First-principles data

GaAlN₂ (P4/mmm)
functional: SCAN0
computed VBM–CBM gap: 3.56 eV

MnCoPtNi (Pmmm)
functional: WC
computed VBM–CBM gap: 0.00 eV

Mg₂CdZn₂S₅ (I4̄m2)
functional: DD-RSH-CAM
computed VBM–CBM gap: 4.12 eV

Ge₄PbC₃ (P3m1)
functional: DFT-HSE06
computed VBM–CBM gap: 0.00 eV

NaLi2BiBr6 (R-3), +1.5% biaxial strain in the (0001) plane
functional: DFT-HSE06
computed VBM–CBM gap: 4.20 eV

CsScO₂ (P6₃/mmc), constrained to the CsLuO₂ lattice
functional: RS-DDH
computed VBM–CBM gap: 4.28 eV

Zn5Se3STe (Cm), +2% biaxial strain in the (001) plane, other dimensions held
functional: DFT-HSE06
computed VBM–CBM gap: 1.89 eV

Cs₂AgInCl₆ double perovskite (Fm3̄m)
functional: MS2
computed VBM–CBM gap: 1.38 eV

Sr₂GeO₄ (P2₁/m), at 6 gigapascals
functional: DFT-HSE06
computed VBM–CBM gap: 5.76 eV

Ta3Zr2CN4 (P3m1), on the lattice of Ta3Nb2CN4
functional: DFT-HSE06
computed VBM–CBM gap: 0.00 eV

Sn₃GeO₈ (P4̄m2)
functional: DFT-r2SCAN
computed VBM–CBM gap: 1.71 eV

LaFeMoC₂ (I4̄m2)
functional: HSEsol
computed VBM–CBM gap: 0.00 eV

BSe (Fm3̄m)
functional: r2SCAN+rVV10
computed VBM–CBM gap: 0.00 eV

MnPd2PtO6 (Cmmm)
functional: HISS
remark: doubtful
computed VBM–CBM gap: 0.54 eV

Ga₆P₂As₃Sb (P3m1), constrained to the Al₆P₂As₃Sb lattice
functional: HISS
computed VBM–CBM gap: 0.57 eV

Ta₆Te₃S (Amm2), under uniaxial strain of -3% in the [010] direction
functional: vdW-DF
computed VBM–CBM gap: 0.00 eV

rhombohedral BaTiO₃ (R3m), at 16 gigapascals
functional: DFT-PBEsol
computed VBM–CBM gap: 1.92 eV
lab value: BaTiO3 (perovskite, P4mm) at ambient pressure: band gap = 3.3 eV (approximate)

CaMoO₄ (P2/c)
functional: DFT-HSE06
computed VBM–CBM gap: 4.54 eV
lab value: CaMoO4 (tetragonal scheelite, I41/a): band gap = 3.79 eV (powder, UV-vis diffuse reflectance)

Sr₂BN₂I (R3̄m)
functional: DFT-HSE06
computed VBM–CBM gap: 3.44 eV

Zr4PdAu (I422), on the lattice of Zr4PdCu
functional: DFT-r2SCAN
computed VBM–CBM gap: 0.00 eV

LaInO3 (P63/mmc), -1% uniaxial strain along [11-20]
functional: DD-PBE0
computed VBM–CBM gap: 4.26 eV

zinc-blende BeS (F4̄3m), biaxially strained by +1% in the (110) plane
functional: GW (G0W0 from PBEsol)
computed VBM–CBM gap: 4.36 eV
lab value: unstrained BeS (F-43m): band gap = 5.5 eV

Cd₂HgSSe₂ (Cmc2₁)
functional: DFT-HSE06
computed VBM–CBM gap: 1.18 eV

Be₄SeO₃ (P4̄3m)
functional: DFT-HSE06
computed VBM–CBM gap: 2.68 eV